{"formula": "B19 VPt", "case": "+3% strain applied along the [001] axis", "xc": "HSE06", "lowest ω_opt(Γ) (< 0 if imaginary) [cm⁻¹]": -49.46}
{"formula": "Al3 Ir4 Ti1", "sg": "I4/mmm, no. 139", "xc": "HSE06", "remark": "doubtful: it relaxed to a cell whose proportions differ from the given one's by over 8%; without LO-TO splitting", "highest Γ-point phonon frequency [cm⁻¹]": 369}
{"formula": "Cs4Cu4Te3Se", "sg": "Cm", "xc": "r2SCAN", "length of lattice vector a [angstrom]": 11.64, "cell length b [angstrom]": 10.50, "lattice parameter c [angstrom]": 8.575, "crystal density [g cm⁻³]": 4.204, "mean nearest-neighbour (NN) spacing [angstrom]": 2.849, "∠(a, c) of the conventional cell [degrees]": 109.9}
{"formula": "K3Na3Sb2AsH3", "sg": "R3", "xc": "PET-OMAD-S (machine-learned potential)", "formation energy per atom [eV per atom]": -0.30}
{"formula": "Si2 V1 W2", "sg": "P4/mbm, no. 127", "xc": "PBEsol", "remark": "without LO-TO splitting", "highest Γ-point phonon frequency [cm⁻¹]": 508}
{"formula": "Ni1 Ru2", "sg": "P-62m, no. 189", "xc": "r2SCAN", "phonon-induced electrical resistivity parallel to the basal plane at room temperature [micro-ohm cm]": 28.98, "phonon-limited resistivity along the c axis at room temperature [micro-ohm cm]": 21.17, "total EPC strength λ": 0.545, "electron mean free path λ (300 K) [nm]": 3.033}
{"formula": "Ga1 Ge1 Sb1", "sg": "R-3m, no. 166", "xc": "r2SCAN", "remark": "metallic, and in good metals electrons carry most of the heat; the lattice part leaves out scattering by electrons, so may be too high", "lowest ω_opt(Γ) (< 0 if imaginary) [cm⁻¹]": 43.75, "lattice thermal conductivity at room temperature, averaged over x, y and z [W/m·K]": 21.98, "phonon thermal conductivity perpendicular to the c-axis at room temperature [W/m·K]": 23.38, "κL,c(300 K) [W/m·K]": 19.19, "mean phonon thermal conductivity κph at room temperature, excluding phonon-isotope scattering [W/m·K]": 23.02}
{"formula": "Ruddlesden–Popper Sr3Ti2O7", "sg": "I4/mmm", "case": "-1.6% biaxial strain in the (001) plane", "xc": "r2SCAN", "lowest ω_opt(Γ) (< 0 if imaginary) [cm⁻¹]": 96.78, "mean high-frequency relative permittivity": 4.921, "orientationally averaged refractive index in the long-wavelength limit": 2.218, "signed birefringence (nε − nω)": -0.063, "lab value": "unstrained Sr3Ti2O7 (I4/mmm): electronic permittivity = 4.7 (powder, infrared reflectivity fit)"}
{"formula": "Ge1 Li1 Rh2", "sg": "Fm-3m, no. 225", "case": "in the unit cell of LiCu2Ge", "xc": "WC", "N(E) within ~0.2 eV of EF [states/eV per atom]": 0.254, "average Fermi velocity [10⁵ m/s]": 8.473}
{"formula": "Al2 As3 Ga4 P3", "sg": "P-4m2, no. 115", "case": "uniaxial strain ∥ [100]: +4.5%, transverse dimensions constant", "xc": "r2SCAN", "elastic strain energy [meV per atom]": 19.90, "axial stress under uniaxial loading (tensile positive) [GPa]": 6.302}
{"formula": "Ru1 V3", "sg": "Immm, no. 71", "xc": "MS-PBEl", "N(E) within ~0.2 eV of EF [states/eV per atom]": 0.623, "average Fermi velocity [10⁵ m/s]": 4.433}
{"formula": "Al1 I1 O6 Ra1", "sg": "P312, no. 149", "xc": "r2SCAN", "total (electronic + ionic) dielectric constant": 8.8}
{"formula": "MgZnO2", "sg": "Pmmn", "case": "+1.5% biaxial strain in the (100) plane, other dimensions held", "xc": "HSE06+BSE", "589 nm refractive index with excitonic contributions included": 1.994}
{"formula": "copper aluminium diselenide", "sg": "P42/m, no. 84", "xc": "r2SCAN", "formation energy per atom [eV per atom]": -0.63}
{"formula": "Nb1 O4 Rb3", "sg": "Imm2, no. 44", "xc": "r2SCAN0", "calculated band gap [eV]": 5.45}
{"formula": "Mo3 Ta1 Ti2", "sg": "Cmmm, no. 65", "case": "uniaxial strain ∥ [100]: +2%, transverse dimensions constant", "xc": "PET-OMAD-S (machine-learned potential)", "remark": "without LO-TO splitting", "highest Γ-point phonon frequency [cm⁻¹]": 263}
{"formula": "Co2 Fe1 Ga1", "sg": "P4/mmm, no. 123", "case": "in the unit cell of Co2FeAl", "xc": "r2SCAN", "mean nearest-neighbour (NN) spacing [angstrom]": 2.453, "average of the 8 shortest interatomic distances from the Ga site [angstrom]": 2.453}
{"formula": "MgBeC4", "sg": "Cmmm", "xc": "LDA", "atomic volume [Å³ per atom]": 10.7}
{"formula": "Ga1 N1 Sr2 Ti1", "sg": "P4/mmm, no. 123", "xc": "SevenNet-l3i5 (machine-learned potential)", "lowest ω_opt(Γ) (< 0 if imaginary) [cm⁻¹]": -119.9}
{"formula": "Sr2TlInBr6", "sg": "R3", "xc": "vdW-DF-cx", "reciprocal of the direction-averaged inverse hole effective mass [m0]": 6.088}
{"formula": "Ba1 Hf1 O8 V2", "sg": "P-3m1, no. 164", "xc": "LDA", "atomic volume [Å³ per atom]": 15.9}
{"formula": "Bi1 Lu1 O2 S1", "sg": "P3m1, no. 156", "xc": "HSE06", "calculated minimum vertical band gap [eV]": 3.586}
{"formula": "Ca1 Hf2 O7 Zr1", "sg": "C2, no. 5", "case": "(001)-plane biaxial strain: +2%", "xc": "PBEsol", "lowest ω_opt(Γ) (< 0 if imaginary) [cm⁻¹]": 57.72}
{"formula": "Cl5 Sb1 Sr4", "sg": "Immm, no. 71", "xc": "BLYP", "remark": "doubtful", "reciprocal of the direction-averaged inverse hole effective mass [m0]": 0.596}
{"formula": "Bi1 In4 N1 P2", "sg": "P3m1, no. 156", "xc": "HSE06", "remark": "doubtful", "N(E) within ~0.2 eV of EF [states/eV per atom]": 0.127}
{"formula": "mercury(II) molybdate", "sg": "C2/c, no. 15", "case": "+1.6% strain applied along the [100] axis", "xc": "r2SCAN", "lowest ω_opt(Γ) (< 0 if imaginary) [cm⁻¹]": 64.46, "mean high-frequency relative permittivity": 5.056, "orientationally averaged refractive index in the long-wavelength limit": 2.248}
{"formula": "Ni3 Ta4", "sg": "P6/mmm, no. 191", "xc": "SevenNet-l3i5 (machine-learned potential)", "single-crystal elastic constant C44 [GPa]": 42.88, "largest normal-mode wavenumber at the simulation cell's Brillouin-zone center [cm⁻¹]": 295.2, "Poisson's ratio from the Hill-averaged bulk and shear moduli": 0.371, "longitudinal sound velocity vl (polycrystalline) [km s⁻¹]": 4.666, "transverse elastic wave velocity in the polycrystal [km s⁻¹]": 2.116, "Debye temperature (elastic) [K]": 289.0}
{"formula": "Ti4TaCo3", "sg": "P4/mmm", "xc": "r2SCAN+rVV10", "N(E) within ~0.2 eV of EF [states/eV per atom]": 0.982}
{"formula": "Al1 Na1 Se2", "sg": "C2/c, no. 15", "case": "(001)-plane biaxial strain: -1.6%", "xc": "r2SCAN", "lowest ω_opt(Γ) (< 0 if imaginary) [cm⁻¹]": 63.38}
{"formula": "Cu1 Ga1 In1 Na1 Te4", "sg": "I-4, no. 82", "xc": "r2SCAN", "formation energy per atom [eV per atom]": -0.51}
{"formula": "MoC", "sg": "P21/m", "xc": "HSE06", "calculated band gap [eV]": 0.00, "lab value": "MoC (NaCl type, Fm-3m): band gap = 0 eV (a metal, no gap)"}
{"formula": "Ba2CoAgC", "sg": "P4/mmm", "case": "at 1.5 GPa", "xc": "PBEsol+DMFT", "max. long-lived d moment (PM state) [μ_B]": 0.646, "maximum equal-time d-shell moment [μ_B]": 1.479, "effective mass enhancement": 1.678}